Simulation summary

According to MACE-MPA-0 (machine-learned potential), IrPtAl2 (P4/mmm) has a K$_0$ of 246 GPa. At the r²SCAN level, AlGa$_2$InSb$_4$ (P-42m) (+2% biaxial (001) strain at constant perpendicular cell length) shows a lowest zone-center optical phonon frequency (negative if imaginary) of 51.74 cm-1. According to r²SCAN, ordered InP$_{0.25}$As$_{0.75}$ (P3m1) has a density ρ of 5.342 g/cm3, a mean nearest-neighbour distance of 2.611 Å, an a of 4.274 Å, a unit cell dimension c of 14.05 Å and an avg. NN distance at the In site (4 neighbors) of 2.623 Å. At the rev-vdW-DF2 level, GaPRu$_2$ (P4/mmm) shows a DOS within ~0.2 eV of E$_F$ of 0.210 states/eV per atom and a mean Fermi speed of 7.622 10⁵ m/s. According to SG4, Ir$_2$RhTa$_3$Zr$_6$ (Cmmm) has a cell volume per atom of 18.5 Å³ per atom. At the r2SCAN+rVV10 level, B$_2$Mn$_3$Pt (Fmm2) shows a cell volume per atom of 10.7 Å³ per atom. According to MACE-MPA-0 (machine-learned potential), TaCo2Ni (P4/mmm) has a lowest zone-center optical phonon frequency (negative if imaginary) of 142.2 cm-1. At the OFR2 level, GeHf$_4$Nb$_2$Si$_3$Ta$_2$ (C2) shows a DOS within ~0.4 eV of E$_F$ of 0.485 states/eV per atom. According to r2SCAN0, HgZn3S3Te (P3m1) has a calculated lowest direct band-gap energy E$_{dir}$ of 1.634 eV. At the AM05 level, BaNiOS (Cmcm) shows a DOS within ~0.4 eV of E$_F$ of 0.730 states/eV per atom. According to HSE06, Al$_2$In$_2$P$_3$Sb (R3m) has a polycrystalline shear wave velocity of 3.005 km s⁻¹ and a Debye characteristic temperature from elastic data of 340.0 K. At the GGA-PBEsol level, Al$_7$As$_3$P$_2$Sb$_2$ (R3m) ((10-10) in-plane biaxial strain of -3%) (remark: without LO-TO splitting) shows an ω$_{max}$(Γ) of 451 cm-1. According to GGA-PBEsol, Ca$_3$S$_2$Se (P-3m1) ((10-10) in-plane biaxial strain of -2.4%) has a calculated bandgap energy of 1.77 eV. At the LDA level, CdCo$_4$Ge$_4$In (C2/m) (remark: doubtful: it includes the strain energy of another functional's geometry) shows an excess enthalpy over a mechanical mixture of P-3m1 Co$_2$CdGe$_2$ and P-3m1 Co$_2$InGe$_2$ of -4.231 meV/atom. At the SevenNet-l3i5 (machine-learned potential) level, perovskite GdO$_3$Sc (+3% strain applied along the [100] axis) shows a cell volume per atom of 12.9 Å³ per atom. As measured, unstrained GdO3Sc (Pnma) has a volume of 12.47 Å³/atom (diffraction). At the r²SCAN level, Mg$_2$P$_3$SbSn$_2$ (C2) shows a directionally averaged hole effective mass (harmonic mean) of 0.250 m_e and a frequency of the highest optical mode at Γ in the computed cell of 350.2 cm-1. At the GGA-PBEsol level, Ag2MnSbS4 (I-42m) shows a DOS within ~0.4 eV of E$_F$ of 0.300 states/eV per atom, a spin polarisation of the electronic states near the Fermi level of 67.83 %, a frequency of the highest optical mode at Γ in the computed cell of 314.6 cm-1 and a highest spin moment of any atom of 3.515 Bohr magnetons. According to AM05, NaKTe (F-43m) has a VRH Poisson's ratio of 0.360, a polycrystalline longitudinal sound velocity of 2.733 km s⁻¹, a polycrystalline shear wave velocity of 1.278 km s⁻¹ and a Debye characteristic temperature from elastic data of 125.8 K. At the MACE-MPA-0+D3(BJ) (machine-learned potential) level, Ba$_2$BrLuO$_3$ (P4/nmm) shows a formation enthalpy of -3.18 eV/atom. According to RS-DDH, LiBiTi2O6 (Pmm2) has a calculated lowest direct band-gap energy E$_{dir}$ of 5.250 eV. According to PET-OMAD-S (machine-learned potential), Au$_3$H$_3$La$_3$P$_2$Sb (R3) (keeping the La$_3$Au$_3$SbAs$_2$H$_3$ lattice) has a lowest zone-center optical phonon frequency (negative if imaginary) of 54.14 cm-1. At the GGA-PBEsol level, RuV$_5$ (Cmmm) ((100) in-plane biaxial strain of -1.5%) shows a lowest zone-center optical phonon frequency (negative if imaginary) of 217.1 cm-1. At the HSE06 level, MoPd$_2$ (Cmcm) shows a calculated bandgap energy of 0.00 eV. According to r²SCAN, As$_2$Ga$_3$InSb$_2$ (Amm2) (external pressure of 8 GPa) has a cell volume per atom of 24.4 Å³ per atom. At the PBEsol+D3(BJ) level, AgGa$_2$Ge (P4/mmm) (keeping the MgGa$_2$Ge lattice) (remark: doubtful) shows a mean Fermi speed of 11.64 10⁵ m/s. At the LDA+U level, AlMgSrZn (F-43m) (external pressure of 1.5 GPa) (remark: without LO-TO splitting) shows an ω$_{max}$(Γ) of 238 cm-1. According to r²SCAN, KAuGe2 (P4/mmm) has a formation enthalpy of 0.31 eV/atom. At the r2SCAN+rVV10 level, Ba$_2$BiO$_6$Sb (R-3) shows a cell volume per atom of 15.6 Å³ per atom. In the lab, it shows a volume of 15.66 Å³/atom (diffraction). According to r²SCAN, stannite-type CuMn2InSe4 (I-42m) (-1.5% biaxial strain in the (001) plane) has a magnetic moment of 0.00 μB per atom. At the HSE06 level, Fe8Sb3As (I4mm) shows a DOS within ~0.4 eV of E$_F$ of 0.348 states/eV per atom, a spin polarisation of the electronic states near the Fermi level of -26.84 %, a highest spin moment of any atom of 3.215 Bohr magnetons and an excess enthalpy over a mechanical mixture of P4/nmm Fe$_2$As and P4/nmm Fe$_2$Sb of 21.69 meV/atom. At the GGA-PBEsol level, ScZrN (P-6m2) (+1.5% biaxial strain in the (11-20) plane, other dimensions held) shows a DOS within ~0.2 eV of E$_F$ of 0.376 states/eV per atom, a strain energy per atom of 6.314 meV/atom and an average in-plane stress (tensile positive) of 4.240 GPa. According to r²SCAN, Au$_3$S$_4$Ta (P-43m) has a directionally averaged hole effective mass (harmonic mean) of 0.515 m_e, a Hill-averaged shear modulus G$_H$ of 18.54 GPa, an isotropic Young's modulus in the Voigt–Reuss–Hill (VRH) scheme of 47.69 GPa, a c$_{11}$ of 76.48 GPa and a c$_{12}$ of 17.55 GPa.